compound	symmetry	system	experimental value	functional	remark	result
Mo1 Si2 W2	P4/mbm	-	-	DFT-HSE06	-	volume per atom 14 Å^3/atom
NaAgTlPO4	I-4	on the lattice of KNaTlPO4	-	HLE17	-	electron effective mass m* 0.80 m_e
CrV2Te4	Cm	-	-	PBEsol+DMFT	-	calculated bandgap 0.0 eV
Co2 Ru1 Sc4 Zn1	R-3m	-	-	PBEsol+DMFT	-	largest local d moment surviving at long times in the paramagnet 0.232 μB; max. d-shell μ_inst 1.447 μB; quasi-particle mass in units of the bare band mass 1.236
Al1 O4 V1	I41/amd	-	-	DFT-PBEsol	-	electron effective mass m* 2.73 m_e
ordered In0.6Ga0.4N	I-4m2	-	-	optPBE-vdW	-	volume per atom 14 Å^3/atom
Ge1 Mg2 O4	P-3m1	-	Ge1 Mg2 O4 (Fd-3m): highest zone-centre phonon = 777 cm⁻¹ (powder, Raman)	DFT-PBEsol	without LO-TO splitting	highest optical phonon frequency at Γ 775 cm^-1
Co1 Se2 Zn1	P-4m2	-	-	r²SCAN+SOC	not the ground state	magnetization M 0.7 μB per atom
NiAlGe	F-43m	-	-	HSEsol	-	density of states within about 0.2 eV of the Fermi energy 0.257 states/eV per atom; average vF 11.69 10⁵ m/s
Ca1 Cl8 Mg1 Sr2	Cmmm	-	-	DFT-PBEsol	-	E_form -2.3 eV/atom
Ca2 Cd3 Cu2	C2/m	-	-	PET-OMat-S (machine-learned potential)	-	incompressibility 47 GPa
Ca1 Fe1 O6 Sb2	R3	-	-	vdW-DF-C09	-	E_form -1.7 eV/atom
K1 La1 Nb2 O6	C2/m	-	-	DFT-r2SCAN	-	density 4.231 g/cm^3; average nearest-neighbor distance 2.060 Å; cell length a 11.94 Å; b 5.528 Å; lattice constant c 5.925 Å; ∠(a, c) of the conventional cell 112.7 °
Cu4 Hf1 Se6 Zr1	Pm	+0.8% uniaxial deformation along [010]	-	HSE06+D3(BJ)	-	calculated smallest valence-to-conduction band gap at the same k-point 1.209 eV
trippkeite (CuAs2O4)	-	ε_biax = +0.75% in the (110) plane	CuAs2O4 (P42/mbc): net moment = 0.15 μB/atom (at 1.85 K, by SQUID magnetometry, on randomly oriented crystals)	r²SCAN+D3(BJ)	-	magnetization M 0.1 μB per atom
C2H4Sb4	Cc	-	-	rVV10	-	volume per atom 20 Å^3/atom
Al2 Cu1 Ni2 Pt1	Amm2	-	-	DFT-HSE06	-	incompressibility 171 GPa
ZnMgSe2	P1	-	-	PET-OMAD-S (machine-learned potential)	-	E_form -0.9 eV/atom
C1 Mn2 N2 O2	C2/m	-	-	mTASK	-	density of states within about 0.4 eV of the Fermi energy 0.310 states/eV per atom; maximum local spin moment 3.848 μB
Ga2 Sc1 Se6 Y3	Cm	(100) biaxial strain, ε∥ = +1.6%, ε⊥ = 0	-	HISS	-	calculated bandgap 0.0 eV
C24H12B2N4S4	P-1	-	-	DD-r²SCANH	doubtful: the k-mesh, or the interpolation on it, may be too coarse	calculated bandgap 1.6 eV
TaNi	Pnma	-	-	DFT-r2SCAN	-	density of states within about 0.2 eV of the Fermi energy 0.707 states/eV per atom
CrWMo2C2N2	P-3m1	-	-	MACE-MPA-0 (machine-learned potential)	-	min. optical phonon freq. at Γ (imag. as negative) 54.41 cm^-1
Fe7 Ti2	Fmmm	-	-	v2-sregTM	doubtful	density of states within about 0.2 eV of the Fermi energy 0.845 states/eV per atom; spin polarisation near the Fermi level -1.19 %; maximum local spin moment 2.120 μB